At the GGA-PBE level, In3GaP4 (Cm, No. 8) shows a lattice constant a of 15.32 Å, a lattice constant b of 4.124 Å, a lattice constant c of 7.147 Å, a density of 4.469 g/cm³, a mean distance to the nearest neighbour of 2.485 Å and a β of the conventional cell of 117.7 °.

According to r2SCAN+D3(BJ), TaTi3Si4 (Pmmm, No. 47) has a density of states within about 0.2 eV of the Fermi level of 0.529 states/eV per atom.

According to r2SCAN+rVV10, WMo3S8 (Cm, No. 8) (-2% uniaxial deformation along [010]) has a calculated band gap of 0.90 eV.

At the MACE-MPA-0 (machine-learned potential) level, aluminum antimonide (F-43m, No. 216) shows a shear modulus (Hill average) of 25.01 GPa, a Young's modulus (Hill average) of 64.93 GPa, an elastic constant C11 of 76.27 GPa, an elastic constant C12 of 42.36 GPa, an elastic constant C44 of 32.45 GPa and a Poisson's ratio (Hill average) of 0.298. In experiments on it, the shear modulus is 31.1 GPa (zincblende, isotropic polycrystal average), the Young's modulus is 83 GPa (polycrystal, 298 K), the C11 is 87.7 GPa (single crystal, 300 K), the C12 is 43.4 GPa, the C44 is 41.6 GPa (cubic ZnS structure) and the Poisson's ratio is 0.26 (polycrystal, 298 K).

At the PET-MAD-S 1.6 (machine-learned potential) level, Ge3Sn3N8 (P-6, No. 174) (under biaxial strain of +1.2% in the (0001) plane) shows a volume of 14.6 Å³ per atom.

At the PET-OMAD-S (machine-learned potential) level, Mg4SSeTe2 (P4/mmm, No. 123) shows a volume of 22.5 Å³ per atom.

According to GGA-PBEsol, Co3Pt2Ni3 (P-4m2, No. 115) (under biaxial strain of -2% in the (001) plane) has a lattice constant a of 3.539 Å, a lattice constant c of 7.335 Å, a density of 13.43 g/cm³, a mean distance to the nearest neighbour of 2.503 Å, a shortest distance from Co to its first shell of neighbours of 2.503 Å and a longest distance from Co to its first shell of neighbours of 2.554 Å.

According to GFN1-xTB (tight binding), B2NP (Amm2, No. 38) (pressurized to 2 GPa) (remark: doubtful) has a hole mass (harmonic mean over directions) of 0.550 m_e.

At the EAM (force field) level, Ni5Pd (P-3m1, No. 164) shows an elastic constant C44 of 47.51 GPa, a Poisson's ratio (Hill average) of 0.318, a longitudinal speed of sound in a polycrystal of 4.967 km/s, a transverse speed of sound in a polycrystal of 2.568 km/s and an elastic Debye temperature of 376.4 K.

At the GGA-PBE level, Ga2Al2N3As (Cm, No. 8) (+0.75% uniaxial deformation along [001]) shows a volume of 13.9 Å³ per atom.

According to PBE+D3(BJ), Sn3SSe5 (R3, No. 146) has a hole mass (harmonic mean over directions) of 0.600 m_e.

At the GGA-PBEsol level, WGeO4 (Pmn21) shows a density of states within about 0.4 eV of the Fermi level of 0.157 states/eV per atom.

At the AM05 level, TaNbBi2 (C2) (remark: doubtful: it includes the strain energy of another functional's geometry) shows an energy of formation of 0.40 eV per atom.

At the PET-OMat-S (machine-learned potential) level, NaNbF3 (Pm-3m, No. 221) (pressurized to 12 GPa) shows a volume of 14.7 Å³ per atom.

According to SCAN, TiPd2Zn (P4/mmm, No. 123) has a density of states within about 0.2 eV of the Fermi level of 0.717 states/eV per atom and a mean Fermi velocity of 3.356 10⁵ m/s.

At the HSE level, YScInN3 (Imm2, No. 44) shows a calculated band gap of 2.28 eV.

At the r²SCAN level, rock-salt InN (Fm-3m) shows a calculated smallest direct gap of 1.018 eV. Experimentally, InN (wurtzite, P63mc) has a band gap of 0.7 eV (298 K, approximate).

According to r²SCAN, SiGe7 (Amm2, No. 38) (-1% uniaxial deformation along [010]) has an energy relative to the unstrained cell of 0.977 meV/atom and a uniaxial stress, positive in tension of -1.464 GPa.

At the DFT-LDA level, YSc2As3 (P4/mmm, No. 123) shows a volume of 20.6 Å³ per atom.

At the GGA-PBEsol level, chalcopyrite NaPN2 (I-42d, No. 122) (-2.4% biaxial strain in (001), no Poisson relaxation) (remark: doubtful) shows a hole mass (harmonic mean over directions) of 1.520 m_e.

According to LDA+U, manganese phosphorus trisulfide (C2/m, No. 12) (+0.75% uniaxial deformation along [010]) (remark: doubtful: the result may have an error that comes from the set-up or the analysis) has a largest spin moment on one atom of 4.347 μB. When unstrained MnPS3 (monoclinic layered, antiferromagnetic, C2/m) is measured, the ordered moment is 4.43 μB (for Mn, neutron powder diffraction).

At the GGA-PBE level, AlTaO4 (Cmmm) shows a bulk modulus of 211 GPa.

According to MACE-MPA-0 (machine-learned potential), CoNiCu4 (R-3m) has an elastic constant C11 of 82.52 GPa, an elastic constant C12 of 98.57 GPa, an elastic constant C13 of 89.55 GPa, an elastic constant C33 of 105.0 GPa and an elastic constant C44 of 15.06 GPa.

At the GGA-PBEsol level, Ag2ZnSnS4 (I-42m) (+1.6% biaxial strain in the (100) plane) shows a volume of 22.4 Å³ per atom.